DFT results

Sc₄ZrN₄ [R3̄m, #166] was studied in r2SCAN, where its mean atomic volume equals 13.1 A^3/atom.

UAl₂₆B₅₄ [P6/mmm, #191] (treated as non-magnetic) was studied in r2SCAN, where its mean atomic volume equals 8.7 A^3/atom.

Within HSE06, MgZnGaS3Cl [Pc] is found to have a mean atomic volume of 22.1 A^3/atom.

Lu₂OF₄ [Pmc2₁, #26] was studied in r2SCAN, where its mean atomic volume equals 12.3 A^3/atom.

La₃WO₇ [P2₁/m, #11] was studied in r2SCAN+U, where its mean atomic volume equals 14.9 A^3/atom.

Within r2SCAN, CrMn4Si2 [P4/nmm] is found to have a mean atomic volume of 12.9 A^3/atom.

Nb4C2SeCl2 [R3m] was studied in optB86b-vdW, where its mean atomic volume equals 15.8 A^3/atom.

When CsAuO (I4/mmm) is measured, the volume is 26.54 Å³/atom (diffraction). CsAuO [I4/mmm, #139] was studied in r2SCAN, where its mean atomic volume equals 27.0 A^3/atom.

Li₂₄MgZn₇P₄ [P3m1, #156] was studied in r2SCAN, where its mean atomic volume equals 14.3 A^3/atom.

Within r2SCAN, MgB16N16 [P3m1] is found to have a mean atomic volume of 6.1 A^3/atom.

Within HSE06+D3, YAlAs₂ [I4̄2d, #122] is found to have a mean atomic volume of 22.3 A^3/atom.

Within r2SCAN, VCrC₂ [R3̄m, #166] is found to have a mean atomic volume of 8.9 A^3/atom.

Mo15N16 [Cm] was studied in r2SCAN, where its mean atomic volume equals 10.2 A^3/atom.

ScTi2GeN2 [P63mc] was studied in r2SCAN, where its mean atomic volume equals 12.4 A^3/atom.

KZnH₃ [P2₁2₁2₁, #19] was studied in r2SCAN, where its mean atomic volume equals 15.8 A^3/atom.

In the lab, Cu7S4 (Pnma) shows a volume of 15.48 Å³/atom (diffraction). Within r2SCAN, Cu7S4 [Pnma] is found to have a mean atomic volume of 15.2 A^3/atom.